Computed values

- TiHfN2 (space group #187): LAK (remark: doubtful: it includes the strain energy of another functional's geometry) E_form -1.7 eV atom⁻¹
- 2H-SiC (space group P63mc), -0.75% biaxial strain in the (0001) plane: DFT-LDA lowest ω_opt(Γ) (< 0 if imaginary) 260.1 1/cm
- Al4Ga4As7Sb (space group #6): PBE+D4 me* 0.06 mₑ
- KAu3S2 (space group C2/m): DFT (PBE) unit-cell parameter a 19.25 Å, lattice parameter b 4.452 Å, c-axis lattice parameter 8.665 Å, calculated density 6.843 g/cm³, average nearest-neighbor distance 2.489 Å, conventional unit cell angle β 114.9 degrees
- SnSi2O6 (space group #21), +2% axial strain in the [010] direction: DFT (PBE) mean atomic volume 17 Å³/atom
- In3Au3Hf2 (space group #38): LAK (remark: doubtful: it includes the strain energy of another functional's geometry) E_form -0.1 eV atom⁻¹
- GaSe, two-dimensional crystal, ε_biax = +2% in plane: DFT-LDA E_strain 6.947 meV atom⁻¹, average in-plane stress σ2D (+ tensile, − compressive) 1.752 N/m
- NaI (space group Fm-3m): DFT-LDA mean atomic volume 31 Å³/atom; vs expt.: volume = 33.90 Å³/atom (diffraction)
- RuMoN2 (space group #15): DFT (PBE) (remark: doubtful: the cells may differ in a second way, such as a distortion that only some of them made, so their differences needn't come from the stated change) mean atomic volume 10 Å³/atom
- Hg2SeTe (space group #160), 3 GPa: PBE+D3 (remark: without LO-TO splitting) highest phonon wavenumber at q = 0 (without LO–TO splitting) 178 1/cm
- AlInP2 (space group #216): GFN1-xTB (tight binding) mean atomic volume 24 Å³/atom
- MnZn3 (space group #221): DFT (PBEsol) (remark: not the ground state) elastic stiffness constant C12 76.95 GPa, elastic stiffness constant C44 82.58 GPa, largest local spin magnetic moment μ_spin 2.551 μ_B, VRH Poisson's ratio 0.253, isotropic aggregate VP 4.780 km/s, transverse wave speed cT in a polycrystalline solid 2.750 km/s; vs expt.: MnZn3 (α): ordered moment = 2.5 μB (for Mn, neutron diffraction)
- WSnO5 (space group #8): DFT (PBEsol) (remark: without LO-TO splitting) highest phonon wavenumber at q = 0 (without LO–TO splitting) 914 1/cm
- PbSiO3 (space group #221), +0.8% isotropic strain within the (111) plane: DFT (PBE) me* 0.27 mₑ
- Cr3Si-type Nb3Sb, -3.6% isotropic strain within the (001) plane: CHGNet 0.3.0 (machine-learned potential) (remark: without LO-TO splitting) highest phonon wavenumber at q = 0 (without LO–TO splitting) 198 1/cm; vs expt.: unstrained Nb3Sb (Pm-3n): highest zone-centre phonon = 264.6 cm⁻¹ (single crystal, 33 K, Raman scattering)
- Zr2SrBaO6 (space group #160): DFT (PBEsol) (remark: without LO-TO splitting) highest phonon wavenumber at q = 0 (without LO–TO splitting) 819 1/cm
- VMoS3Te (space group #156), +1.2% isotropic strain within the (0001) plane: DFT-LDA magnetic moment per atom 0.0 μ_B/atom
- ZrHfO4 (space group #65), +2% axial strain in the [001] direction: DFT (PBE) mean atomic volume 13 Å³/atom
- Cd2SeS (space group #115): DFT (PBE) hole effective mass (harmonic mean over directions) 0.221 mₑ
- Sn2ZnNa6 (space group #12): DFT (PBE) electronic DOS in a window of about ±0.2 eV centered on the Fermi energy 0.106 states/eV per atom
- Sr2ZrPbO6 (space group P4/mmm): DFT (PBE) me* 0.21 mₑ
- AlH3 (space group R-3c), -1% uniaxial strain along [0001]: DFT (PBEsol) computed minimum vertical band gap 2.201 eV; vs expt.: unstrained AlH3 (R-3c): optical gap = 3.72 eV (powder, UV-vis diffuse reflectance absorption edge)
- Cd5STe4 (space group #160), +1.6% axial strain in the [11-20] direction: DFT (PBEsol) (remark: doubtful: the gap is so narrow that the bands may be inverted) me* 0.05 mₑ
- wurtzite InAs (space group P63mc), +2% biaxial strain in the (0001) plane: r²SCAN+D3(BJ) mean atomic volume 29 Å³/atom; vs expt.: unstrained InAs (F-43m): volume = 27.79 Å³/atom (diffraction)
- bcc Ta, 3 GPa: PET-OMat-S (machine-learned potential) mean atomic volume 18 Å³/atom; vs expt.: Ta (Im-3m) at ambient pressure: volume = 18.01 Å³/atom (diffraction)
- TaVLaO6 (space group #149): r2SCAN meta-GGA magnetic moment per atom 0.1 μ_B/atom
- Li9Ge4 (space group #194): PET-OMAD-S (machine-learned potential) elastic stiffness constant C44 20.40 GPa, VRH Poisson's ratio 0.213, isotropic aggregate VP 4.771 km/s, transverse wave speed cT in a polycrystalline solid 2.882 km/s, θD^el 382.8 K
- Ga6AlP2As5 (space group Cm), -0.5% uniaxial strain along [100]: HSE06@PBE (remark: doubtful: the k-mesh, or the interpolation on it, may be too coarse) computed Eg 1.5 eV
- Bi2Sc2Te3 (space group #166): PBE+D3(BJ) calculated density 7.062 g/cm³, average nearest-neighbor distance 2.922 Å, unit-cell parameter a 4.109 Å, c-axis lattice parameter 42.97 Å, mean distance d_avg of the 6 nearest atoms from the Sc site 2.919 Å
- Pb2Sn2S3Te, two-dimensional crystal: rev-vdW-DF2 (remark: doubtful) ionization potential (IP) 3.3 eV
- CrF3 (space group R-3c): DFT (PBEsol) magnetic moment per atom 0.0 μ_B/atom
- CuNaS (space group #129), (001)-plane biaxial strain: +3%, cell clamped out of plane: r2SCAN meta-GGA me* 0.16 mₑ